Calculated properties

At the GGA-PBE level, Ba2 O6 Sn1 Ti1 in P4/mmm (remark: doubtful) shows a direction-averaged hole mass m$_{h}$ (harmonic mean) of 1.277 mₑ.
According to HSE, a freestanding sheet of Al1 Ga1 In2 Se6 has an electron affinity of 3.9 eV.
At the SevenNet-l3i5 (machine-learned potential) level, Fe7 Pd6 Pt1 in P4/mmm ((001) plane strained biaxially by +0.75%) shows a total energy per atom referenced to zero strain of 0.638 meV per atom and an average in-plane stress (tensile positive) of 0.972 GPa.
At the PBE+rVV10L level, Cr2 Mo1 O9 in Cmmm shows a near-Fermi-level density of states (DOS, window half-width ≈ 0.4 eV) of 0.361 states/eV per atom, a spin polarization around the Fermi energy of -15.26 % and a largest local spin magnetic moment μ$_{spin}$ of 0.145 μ_B.
At the HSE06@PBE level, Ge3Si3N8 in C2 (-1.2% biaxial strain in the (010) plane) shows a computed E$_{g}$ (direct) of 4.462 eV.
At the HSE06@PBE level, Al1 O4 Ta1 in Cmmm (under +3.6% shear between [100] and [001]) shows a computed E$_{g}$ (direct) of 3.738 eV.
At the PET-OMAD-S (machine-learned potential) level, YGa2N3 in Immm (remark: without LO-TO splitting) shows a highest phonon wavenumber at q = 0 (without LO–TO splitting) of 565 cm^-1.
According to CHGNet 0.3.0 (machine-learned potential), cubic MgPb$_{2}$TeO$_{6}$ ((001) plane strained biaxially by +0.5%) has a volume of 13 Å³ per atom. Experiment gives unstrained MgPb2TeO6 (Fm-3m) a volume of 12.72 Å³/atom (diffraction).
According to PET-OMAD-S (machine-learned potential), I4 Li2 Mg1 in P-42m has a bulk modulus B of 10 GPa.
At the GGA-PBEsol level, Co3 Ru1 Si8 in C2/m (under 3 GPa pressure) shows a cell parameter a of 12.54 Å, a b lattice parameter of 3.756 Å, a c-axis lattice parameter of 6.613 Å, a mass density of 5.413 g cm⁻³, an average nearest-neighbor distance of 2.292 Å and a minimum distance from Co to its nearest neighbors of 2.268 Å.
According to PBE+D3(BJ), Bi1 Cl1 Te1 in P6$_{3}$mc ((0001) plane strained biaxially by +0.8%) (remark: without LO-TO splitting) has a highest phonon wavenumber at q = 0 (without LO–TO splitting) of 191 cm^-1.
According to GFN1-xTB (tight binding), Mo2 S3 Se1 in P2$_{1}$/m (uniaxially strained by +1% along [010]) (remark: doubtful: it relaxed to a cell whose proportions differ from the given one's by over 8%) has a direction-averaged hole mass m$_{h}$ (harmonic mean) of 1.076 mₑ, a total energy per atom referenced to zero strain of 0.724 meV per atom and a uniaxial normal stress (compression negative) of 1.243 GPa.
According to revPBE, Al1 Bi6 Ga5 in Cm has an enthalpy of formation of 0.0 eV atom⁻¹.
According to r²SCAN, As1 Cl1 O4 Y4 in P2/m (uniaxially strained by +1% along [010]) (remark: doubtful) has a direction-averaged hole mass m$_{h}$ (harmonic mean) of 0.761 mₑ.
According to PET-OMat-S (machine-learned potential), Al4 Li2 Ni1 Pt1 in R-3m has a volume of 13 Å³ per atom.
At the MACE-MPA-0 (machine-learned potential) level, Cu1 O1 Se1 Sr1 in Cmcm shows a volume of 21 Å³ per atom.
At the MACE-MPA-0 (machine-learned potential) level, Al1 As1 Ga3 P3 in Cm (uniaxially strained by -3% along [010]) shows a volume of 21 Å³ per atom.
At the HSE level, S1 Sb1 Sc1 Te2 in R3m shows a computed E$_{g}$ (direct) of 1.520 eV.
At the GGA-PBE level, MnTiO3 in R3c (+3% biaxial strain in the (0001) plane) shows a magnetic moment per atom of 0.0 Bohr magnetons per atom.
At the GGA-PBE level, Hf1 O3 Pb1 in Pbam (remark: doubtful) shows a direction-averaged hole mass m$_{h}$ (harmonic mean) of 0.713 mₑ.
According to PBE+D3(BJ), Mo2 Te8 V1 W1 in Pm ((001) plane strained biaxially by +1%) has a longest Te–X distance (X = first-shell neighbor) of 2.829 Å and a (001) out-of-plane strain of -0.719 %.
At the WC level, C1 Si1 Sn1 Ta1 in P3m1 shows a near-Fermi-level density of states (DOS, window half-width ≈ 0.4 eV) of 0.714 states/eV per atom.
According to Stillinger-Weber (force field), a sheet of WMoS4 (+2% biaxial strain in its plane) (remark: without LO-TO splitting) has a highest phonon wavenumber at q = 0 (without LO–TO splitting) of 498 cm^-1.
At the GGA-PBEsol level, TaNb5N6 in P-6m2 shows a volume of 11 Å³ per atom.